* HfZrSbAs (P-3m1), (11-20) surface, 7.7 Å film: rev-vdW-DF2 (remark: doubtful: it includes the strain energy of another functional's geometry) surface energy σ 1.6 J m-2
* BInP2 (R3m, no. 160), Ga replacing In (site 2 of 2), site fraction 1/8: PBEsol electronic DOS in a window of about ±0.4 eV centered on the Fermi energy 0.124 states/eV per atom
* TiAl3 (I4/mmm), Pt substituting for Al (site 4 of 5), 8.33% Pt: mBEEF electronic DOS in a window of about ±0.4 eV centered on the Fermi energy 0.501 states/eV per atom
* Al3CuGe2Zr3 (P-62m, no. 189), Ga replacing Ge, site fraction 1/6: HSE06 substitutional energy 0.2 eV
* Co2NbSn (Pmma, no. 51), neutral vacant Sn site (14-fold site), periodic cell with 32 atoms: PBEsol average outward relaxation of the first-neighbor shell around the defect -0.208 angstrom, maximum atomic displacement in the host lattice 0.551 angstrom
* Al3IrMg2 (P6_3/mmc, no. 194), (10-10) face, 9.1 Å thick film: PBEsol theoretical band-gap energy 0.0 eV
* Ge4NbNi3Ti4 (Pm, no. 6): mBEEF electronic DOS in a window of about ±0.4 eV centered on the Fermi energy 0.679 states/eV per atom
* Zr3Ta3Ir2 (R32): BEEF-vdW electronic DOS in a window of about ±0.4 eV centered on the Fermi energy 0.851 states/eV per atom, energy of mixing ΔE_mix (reference states: Zr3Ir and Ta3Ir, both in space group Pm-3n) 53.10 meV atom⁻¹
* BaSrGa2Al2 (P4mm), Li substituting for Ga (site 1 of 2), 1 in 8: PBEsol substitutional energy 1.3 eV
* InMoO4 (P2_1/c, no. 14), (001) face, 3.6 Å thick film: r²SCAN magnetization M 0.2 Bohr magnetons per atom
* BiInTe2 (R-3m, no. 166), (11-20) face, 9.0 Å thick film: LAK CBM depth below vacuum 3.8 eV
* BaO4Sr3 (Pm-3m, no. 221), S replacing O (next to 6 Sr), site fraction 1/16: HSE06 theoretical widest DOS gap near the Fermi level EF 3.881 eV, theoretical ε(lowest unoccupied) − ε(highest occupied) 3.881 eV
* In2LaPd4 (I4/mmm, no. 139): r2SCAN+SOC electronic DOS in a window of about ±0.2 eV centered on the Fermi energy 0.438 states/eV per atom
* Br2ClCs3 (P-3m1, no. 164): HSE06 volume per atom 48 Å3/atom
* BaO6RuSb2Sr2 (P3m1, no. 156): PBEsol electronic DOS in a window of about ±0.4 eV centered on the Fermi energy 0.364 states/eV per atom
* Ag2SeTe2 (C2/m, no. 12), (001) face, 17.1 Å thick film: r²SCAN work function φ 5.5 eV
* monoclinic magnesium wolframate, Mn replacing Mg, site fraction 1/4: HSE06 theoretical widest DOS gap near the Fermi level EF 3.322 eV, theoretical ε(lowest unoccupied) − ε(highest occupied) 3.322 eV, total spin magnetic moment of the cell 5 μ_B [measured: undoped MgWO4 (wolframite, monoclinic, P2/c): band gap = 4.06 eV]
* PtPd5Ag4 (P4/mmm): HSE06 (remark: doubtful) electronic DOS in a window of about ±0.2 eV centered on the Fermi energy 0.530 states/eV per atom
* wurtzite zinc monosulfide (P6_3mc, no. 186), Ta replacing Zn, site fraction 1/18: revM11 (remark: doubtful) theoretical widest DOS gap near the Fermi level EF 4.556 eV, theoretical ε(lowest unoccupied) − ε(highest occupied) 4.556 eV [measured: undoped ZnS (2H, P63mc): band gap = 3.91 eV (2 K, gap at Gamma)]
* GePb2Se3 (C2/m, no. 12): PBEsol cell parameter a 7.251 angstrom, lattice parameter b 12.63 angstrom, lattice constant c 4.164 angstrom, volumetric mass density 7.700 g/cc, mean nearest-neighbour distance 2.894 angstrom, average distance d_avg from Se to the 6 nearest atoms 2.967 angstrom
* Hf2MnO3 (P-62c): HSE03 volume per atom 12 Å3/atom
* BiCu2Sc2 (P4/mbm, no. 127): PBEsol incompressibility 90 GPa
* Ag3Ga2InSe6 (C2/m, no. 12): HSE06 (remark: doubtful: it includes the strain energy of another functional's geometry) energy of mixing ΔE_mix (reference states: AgInSe2 and AgGaSe2, both in space group R-3m) 5.447 meV atom⁻¹
* PS8V4 (F-43m, no. 216), Cr replacing vanadium, site fraction 1/8: PBEsol+DMFT largest paramagnetic-state d-shell local moment at long times 0.614 μ_B, maximum instantaneous local moment of a d shell 1.881 μ_B